{"formula": "CuZrSiAs (100) surface", "sg": "P4/nmm", "case": "7.3 Å thick film", "xc": "optB88-vdW", "electronic DOS in a window of about ±0.2 eV centered on the Fermi energy [states/eV per atom]": 0.520}
{"formula": "Hf2CN", "sg": "C2", "case": "point defect S_{C} (site 3 of 3), 1 out of 9", "xc": "rev-vdW-DF2", "electronic DOS in a window of about ±0.4 eV centered on the Fermi energy [states/eV per atom]": 0.224}
{"formula": "ZnPdTi2", "sg": "P4mm", "case": "point defect Cu_{Zn}, 1 out of 8", "xc": "DFT (PBE)", "ΔE_sub [eV]": 0.2}
{"formula": "anti-CdCl2-type diyttrium carbide (11-20) surface", "case": "5.4 Å thick film", "xc": "r2SCAN meta-GGA", "electron work function [eV]": 3.0, "lab value": "Y2C (R-3m): work function = 2.9 eV (polycrystal, photoelectron spectroscopy)"}
{"formula": "Sr2SeS (110) surface", "sg": "P4/mmm", "case": "15.5 Å thick film", "xc": "HSE06@PBE", "CBM depth below vacuum [eV]": 1.8}
{"formula": "chalcopyrite BeSiAs2", "sg": "I-42d", "case": "point defect Va_{As}⁰, 32-atom host supercell, chemical potentials taken from the elemental phases", "xc": "PET-OMat-S (machine-learned potential)", "ΔE_f [eV]": 3.0}
{"formula": "Mg2SnO4", "sg": "Pbam", "case": "(100) surface, 5.2 Å film", "xc": "HSE06 hybrid DFT", "ionization potential [eV]": 7.7}
{"formula": "Sn2S3Se", "sg": "C2/m", "case": "two-dimensional crystal, 2-layer", "xc": "DFT-LDA", "CBM depth below vacuum [eV]": 5.4}
{"formula": "lonsdaleite silicon (11-20) surface", "case": "5.7-Å-thick slab passivated with hydrogen", "xc": "HSE06 hybrid DFT", "ionization potential [eV]": 5.7}
{"formula": "GeSb2Se2Te2", "sg": "R3m", "case": "neutral Te vacancy (next to 6 Sb), 28-atom cell, from the pure elements", "xc": "r²SCAN+rVV10", "remark": "doubtful: it includes the strain energy of another functional's geometry", "ΔE_f [eV]": 1.8}
{"formula": "MoW2Ta", "sg": "C2/c", "xc": "DFT (PBEsol)", "calculated bandgap [eV]": 0.0}
{"formula": "SiGe", "sg": "Ama2", "xc": "MACE-MPA-0 (machine-learned potential)", "V/N [Å³ per atom]": 22}